Calculated properties

- CsLaCdSe3 (Cmcm): HSE06 theoretical E_gap 3.04 eV
- tantalum germanide (Ta5Ge3) (I4/mcm, no. 140): PBEsol ρ_calc 14.36 g/cm3, decomposition energy ΔEd (compound minus competing phases) 13 meV atom⁻¹, electronic DOS g(EF) 0.47 per eV per atom
- Ga2GeN4Zn (I-42m, no. 121): HSE06 magnetic moment 0.00 μB/atom
- Ba2BiO6Sb (R-3, no. 148): r2SCAN+rVV10 ρ_calc 7.46 g/cm3, decomposition energy ΔEd (compound minus competing phases) -64 meV atom⁻¹, cohesion energy 4.97 eV/atom
- Ba-In-Sn compound BaIn6Sn (P4/mmm, no. 123), (102)-oriented surface: r²SCAN (remark: perhaps lowered by a distortion) surface formation energy 0.47 J/m^2
- O7Sc2Si2 (P-1, no. 2): a search for hops corrected in HSE06 (with a learned potential, which alone relaxed some or all structures) HSE06 diffusion barrier for interstitial copper along the most favourable path 0.916 eV
- Sb3Te6Y (P21/m, no. 11): G0W0@r2SCAN (with r2SCAN's spin-orbit coupling added) theoretical G0W0+SOC direct band gap 0.77 eV, theoretical direct QP gap minus fundamental QP gap (G_0W_0, SOC included) 0.14 eV
- zirconium tin sulfide (Zr5Sn3S) (P63/mcm, no. 193): r²SCAN magnetic moment 0.00 μB/atom
- wurtzite-stannite CdCu2GeS4 (Pmn21, no. 31): HSE06 theoretical Eg^dir 1.72 eV, theoretical Eg^SOC 1.71 eV, ρ_calc 4.54 g/cm3, decomposition energy ΔEd (compound minus competing phases) -19 meV atom⁻¹; vs measured: band gap 2.04 eV (powder, external quantum efficiency edge), band gap 2.05 eV (orthorhombic), density 4.6067 g/cm³ (orthorhombic, from X-ray cell)
- stannite Ag2CdGeSe4(001): r²SCAN surface formation energy 0.23 J/m^2
- niobium cobalt carbide (Nb3Co3C) (Fd-3m, no. 227), (111)-oriented surface: r²SCAN DFT-r2SCAN adsorption energy of atomic hydrogen -1.11 eV
- scandium niobium germanide (Sc2Nb3Ge3) (Amm2, no. 38): r²SCAN elongation of the equilibrium crystal shape 1.05, flatness of the Wulff construction 1.06, Wulff area fraction of the main facet family 25.5 %, Wulff-averaged surface energy 1.90 J/m^2, 5 nm particle formation energy -0.432 eV/atom, sphericity (Wulff construction) 0.95
- CaGe2O5 (P-1): r2SCAN+rVV10 V/N 11.2 A^3/atom; vs measured: volume 11.35 Å³/atom (diffraction)
- lutetium manganese oxide (Lu2Mn2O7) (Fd-3m, no. 227): r²SCAN shear modulus 126 GPa, modulus of elasticity in tension 318 GPa
- Ti-Sn compound Ti3Sn (Pm-3m, no. 221): r2SCAN+rVV10 formation energy from the elements -0.32 eV/atom
- As4Ba3Si2 (C2/c, no. 15): a search for surface states (r2SCAN) theoretical energy depth to which empty surface states extend into the bandgap 0.00 eV, theoretical in-gap extent of occupied surface states above the bulk VBM 0.00 eV, theoretical portion of the bandgap spanned by surface states 0.00 eV